Simulation summary

Experimentally, Cs2TeBr6 (Fm-3m) has an optical gap of 2.68 eV (powder, UV-visible absorption). Within PBEsol, vacancy-ordered double perovskite Cs2TeBr6 is found to have a theoretical band gap of 1.91 eV.
Within HSE03, the (100) surface plane of ordered Ta0.5Nb0.5P (space group Imm2) (10.0-Å-thick slab) is found to have a theoretical band gap of 0.00 eV.
Experiment gives Ga0.75Al0.25N (alloy, P63mc) a band gap of 3.95 eV (film, 106 nm, 300 K, spectroscopic ellipsometry). ordered Ga0.75Al0.25N (space group P3m1) was studied in rev-vdW-DF2, where its theoretical band gap equals 2.28 eV.
Experimentally, InSe (R3m) has an optical gap of 2.84 eV (nanostructure, 1 layer, 300 K, Photoluminescence). A freestanding sheet of InSe (space group R3m) (3 monolayers) was studied in HSE06@PBE, where its theoretical band gap equals 1.37 eV.